First-principles data

Task: estimate the WC result for PbHg₃Te₄ in P4̄3m, cubic.
Answer: longitudinal speed of sound in a polycrystal 2.401 km/s, transverse speed of sound in a polycrystal 0.711 km/s and elastic Debye temperature 71.89 K

Task: estimate the DFT-r2SCAN result for KYLuF₇ in Amm2, orthorhombic.
Answer: theoretical smallest direct gap 6.728 eV

Task: estimate the rVV10 result for VF₂Cl₂ in P2/c, monoclinic (at p = 3 GPa) (remark: doubtful: two programs disagree under rVV10).
Answer: density of states within about 0.2 eV of the Fermi level 0.685 states/eV per atom

Q: What does DFT (LDA) give for Li₂Al₂SiGe in P4̄m2, tetragonal?
A: The transverse speed of sound in a polycrystal is 4.452 km/s and the elastic Debye temperature is 569.8 K.

Task: estimate the PET-MAD-S 1.6 (machine-learned potential) result for In2CuAu in Amm2 (remark: doubtful: it relaxed to a cell whose proportions differ from the given one's by over 8%; without LO-TO splitting).
Answer: highest zone-center phonon 148 cm-1

Task: estimate the r2SCAN+rVV10 result for WRhPtNi in I-4m2.
Answer: density of states within about 0.2 eV of the Fermi level 0.583 states/eV per atom and mean Fermi velocity 4.339 10⁵ m/s

Q: What does DFT-HSE06 give for Ni₇Ag in Fm3̄m, cubic (keeping the Pd₇Ag lattice)?
A: The magnetic moment is 0.73 μB/atom.

Q: What does r2SCAN+D3(BJ) give for O1-NiO2 in P-3m1 (+0.75% uniaxial strain along [1-100])?
A: The volume is 9.7 Å³/atom.

Task: estimate the MACE-MPA-0 (machine-learned potential) result for SrCu₂Cd in R3̄m, rhombohedral.
Answer: volume 23.5 Å³/atom

Task: estimate the optB86b-vdW result for HfPd₃ in Pm3̄m, cubic.
Answer: density of states within about 0.2 eV of the Fermi level 0.302 states/eV per atom and mean Fermi velocity 2.690 10⁵ m/s

Q: What does PET-OMAD-S (machine-learned potential) give for MgTaPt₂ in Pmm2, orthorhombic (remark: without LO-TO splitting)?
A: The highest zone-center phonon is 289 cm-1.

Q: What does DFT-PBEsol give for VZn₃Cu₂ in P4/mmm, tetragonal (remark: without LO-TO splitting)?
A: The highest zone-center phonon is 261 cm-1.

Q: What does DFT-PBEsol give for yttrium orthoniobate in P2/c, monoclinic (at p = 5 GPa)?
A: The static dielectric constant is 16.7.

Q: What does PET-OMat-S (machine-learned potential) give for ferroelectric LiTaO3 in R3c (-1.5% uniaxial strain along [0001])?
A: The volume is 10.8 Å³/atom.
In the lab, unstrained LiTaO3 (R3c) shows a volume of 10.57 Å³/atom (293 K, diffraction).

Q: What does rVV10 give for CaMnBr6 in C2 (remark: doubtful)?
A: The hole mass (harmonic mean over directions) is 0.910 m_e.

Task: estimate the DFT-r2SCAN result for Zr₃WIn₂C₂ in P3m1, trigonal.
Answer: formation energy -0.61 eV/atom

Q: What does MACE-MPA-0 (machine-learned potential) give for MgZnCd2Te4 in Cm?
A: The volume is 34.4 Å³/atom.

Task: estimate the HISS result for LiRhAl₂ in Fm3̄m, cubic.
Answer: theoretical band gap 0.00 eV

Task: estimate the PET-OMat-S (machine-learned potential) result for zinc monoxide in P3m1, trigonal.
Answer: volume 12.4 Å³/atom
In the lab, ZnO (P63mc) shows a volume of 11.80 Å³/atom (diffraction).

Task: estimate the WC result for CsCl-type ruthenium monosilicide (-2.4% uniaxial deformation along [111]).
Answer: density of states within about 0.2 eV of the Fermi level 0.104 states/eV per atom

Q: What does rVV10 give for Y3Pd2Cu in P4/mmm (remark: doubtful: it includes the strain energy of another functional's geometry)?
A: The formation energy is -0.68 eV/atom.

Task: estimate the DFT (LDA) result for LiY₂Ag in P4/mmm, tetragonal.
Answer: lowest optical phonon at the zone centre (negative if imaginary) 88.81 cm⁻¹

Task: estimate the DFT-r2SCAN result for Zr₂TiCo₆Ge₃ in Immm, orthorhombic.
Answer: magnetic moment 0.50 μB/atom

Task: estimate the SevenNet-l3i5 (machine-learned potential) result for MgHg2Cd3S3Te3 in P31m.
Answer: bulk modulus 40 GPa

Task: estimate the DFT-HSE06 result for Ge5SSe3Te in R3m (+0.5% biaxial strain in the (0001) plane).
Answer: theoretical band gap 0.58 eV

Task: estimate the DFT-r2SCAN result for FrTl₂NbS₄ in I4̄2m, tetragonal (uniaxial ε_[110] = +1.6%, ε⊥ = 0).
Answer: energy relative to the unstrained cell 0.839 meV/atom and uniaxial stress, positive in tension 0.507 GPa

Task: estimate the DFT-r2SCAN result for AgCu₂Ga in P6̄m2, hexagonal.
Answer: elastic Debye temperature 306.3 K

Task: estimate the DFT (LDA) result for hexagonal diamond elemental silicon in P6₃/mmc, hexagonal ((101̄0) in-plane biaxial strain of +1.5%).
Answer: volume 20.4 Å³/atom
Experiment gives unstrained Si (Fd-3m) a volume of 20.02 Å³/atom (298 K, diffraction).

Q: What does PET-MAD-S 1.6+D3(BJ) (machine-learned potential) give for Cd₇S₂Se₃Te₂ in R3m, rhombohedral?
A: The formation energy is -0.69 eV/atom.

Task: estimate the rVV10 result for Y2S3 in P-3m1 (remark: without LO-TO splitting).
Answer: highest zone-center phonon 301 cm-1

Task: estimate the r2SCAN+rVV10 result for HfRu₂B₂ in I4/mmm, tetragonal.
Answer: volume 11.9 Å³/atom

Q: What does DFT-PBEsol give for V₂Ir₃Al in P4/mmm, tetragonal?
A: The lowest optical phonon at the zone centre (negative if imaginary) is 79.07 cm⁻¹.